## beryllium boride (Be2B), (111)-oriented film, ~11 Å thick, outermost Be replaced by Mn
GGA-PBE results
density of states within about 0.2 eV of the Fermi level: 0.543 states/eV per atom
spin polarisation near the Fermi level: -50.55 %
largest spin moment on one atom: 2.862 μB

## ordered AlTa0.25Nb0.75O4 [Immm]
mBJ results
hole mass (harmonic mean over directions): 1.892 m_e

## ordered In0.5Al0.5P0.75As0.25 [Pm], neutral Al_In center (next to 1 As and 3 P), 32-atom simulation cell
GGA-PBEsol results
calculated widest gap near the Fermi level: 0.977 eV
calculated gap between filled and empty levels: 0.977 eV

## Pt3Zn3Al2 [Pm], neutral Pt vacancy (site 2 of 3), 32-atom cell, from the pure elements
GGA-PBEsol results
formation energy: 1.70 eV

## titanium niobium oxide (TiNbO4) [I-4m2]
GGA-PBE results
magnetic moment: 0.11 μB/atom

## GeSSe, I_Se center in a sheet, sublattice concentration 1/12
SevenNet-l3i5 (machine-learned potential) results
substitution energy: -0.38 eV

## Sr4Hf2ZrNbO12 [I4/mmm]
GGA-PBE results
formation energy: -3.20 eV/atom

## ordered ZnTe0.75Se0.25 [P-43m]
DFT-LDA results
remark: doubtful: it includes the strain energy of another functional's geometry
energy of mixing from ZnTe and ZnSe in the F-43m structure: 17.14 meV/atom

## ordered Hf0.5Zr0.5O2 [I41/a], neutral Zr_Hf center, 24-atom supercell, elemental reference states
PET-OMat-S+D3(BJ) (machine-learned potential) results
formation energy: 0.28 eV

## strontium ruthenium oxide (SrRuO3) [Pnma]
GGA-PBEsol results
formation energy: -1.89 eV/atom

## TaNbAl6 [C2/m]
GGA-PBE results
formation energy: -0.37 eV/atom

## Mo18B11P [Amm2]
DFT-LDA results
density of states within about 0.4 eV of the Fermi level: 0.567 states/eV per atom

## Li2Be2GeS [P4mm], neutral Be_Ge center, 24-atom simulation cell
GGA-PBE results
remark: doubtful: the moment doesn't fit the electron count, so bands are partly filled on this k-mesh
net spin moment of the cell: 0.667 μB
largest spin moment on one atom: 0.046 μB

## CoAl2O4 [Fd-3m]
WC results
calculated widest gap near the Fermi level: 0.793 eV
calculated gap between filled and empty levels: 0.793 eV
expt.: CoAl2O4 (Fd-3m): band gap = 3.9 eV (powder, nanostructure, diffuse reflectance)

## ordered Sn0.5Si0.5O2, (100)-oriented film, slab thickness of about 9 Å, surface indexed in the ordered cell
r2SCAN+rVV10 results
calculated band gap: 2.37 eV

## HfZr4C2N3 [Cm], neutral Va_Zr center (site 3 of 4), 30-atom supercell, elemental reference states
PET-OMat-S (machine-learned potential) results
formation energy: 4.38 eV

## BSb [F-43m], (110) slab, 3.7-Å-thick slab
GGA-PBE results
mean distance to the nearest neighbour: 2.204 Å
distance between the film's outermost nuclei: 2.218 Å
shortest distance between two atoms: 2.204 Å

## CsK3Se5S [P1]
optB88-vdW results
remark: doubtful: it includes the strain energy of another functional's geometry
energy of mixing from CsK3Se6 and CsK3S6 in the Cm structure: -0.447 meV/atom

## intermetallic RuIr [C2/m], (100) slab, 4.4-Å-thick slab
revPBE results
remark: doubtful: it includes the strain energy of another functional's geometry
surface energy: 2.24 J/m2

## 2H-SiC [P63mc], In_Si center, sublattice concentration 1/18
WC results
remark: doubtful
net spin moment of the cell: 0.291 μB
largest spin moment on one atom: 0.016 μB

## hcp Zn
GGA-PBE results
density of states within about 0.4 eV of the Fermi level: 0.234 states/eV per atom
Drude plasma energy (mean over directions): 9.015 eV
Drude plasma energy (in the basal plane): 8.621 eV
Drude plasma energy (along c): 9.754 eV
resistivity times mean free path, ρλ (mean over directions): 9.509 10⁻¹⁶ Ω m²
resistivity times mean free path, ρλ (in the basal plane): 10.04 10⁻¹⁶ Ω m²
expt.: plasma energy = 10 eV, plasma energy = 10.01 eV

## ordered Ga0.5Al1.5BN3 [P31m]
GGA-PBEsol results
formation energy: -1.10 eV/atom

## orthorhombic CoTe2 [Pnnm]
GGA-PBE results
spin polarisation near the Fermi level: -5.98 %
largest spin moment on one atom: 0.624 μB

## lanthanum silver fluoride (LaAgF4) [R-3m], neutral Va_La center, 24-atom supercell, elemental reference states
SevenNet-l3i5 (machine-learned potential) results
formation energy: 13.09 eV

## CuInP2Se6 [P-31c], two-dimensional crystal, 1 monolayer
PBE+D3 results
remark: doubtful: it includes the strain energy of another functional's geometry
formation energy: -0.15 eV/atom

## SrTiO3 [R3m], neutral Sr vacancy, 35-atom cell
GGA-PBEsol results
remark: doubtful
net spin moment of the cell: 1.983 μB

## lead sulfide (PbS), (001)-oriented film, roughly 15 angstroms thick
DFT-LDA results
electron affinity: 3.89 eV

## orthorhombic InS
WC results
remark: doubtful: it includes the strain energy of another functional's geometry
formation energy: -0.54 eV/atom
expt.: formation enthalpy = -140 kJ/mol (298 K, thermochemical tables)

## potassium zinc arsenide (K4ZnAs2) [R-3m]
HSEsol results
calculated widest gap near the Fermi level: 1.429 eV
calculated gap between filled and empty levels: 1.429 eV

## layered alpha-LiAlO2, neutral Va_O center, 28-atom simulation cell
HSE06@PBE results
calculated widest gap near the Fermi level: 5.272 eV
calculated gap between filled and empty levels: 5.272 eV

## ordered Ge0.625Si0.375 [P3m1], Bi_Ge center (site 4 of 5), sublattice concentration 1/45
r2SCAN meta-GGA results
remark: doubtful
substitution energy: 1.65 eV

## barium sulfide (BaS) [I4/mmm], Sb_S center, +1% equibiaxial strain parallel to (001), Sb doping level 12.5%
PBE+D3(BJ) results
net spin moment of the cell: 0.930 μB
largest spin moment on one atom: 0.253 μB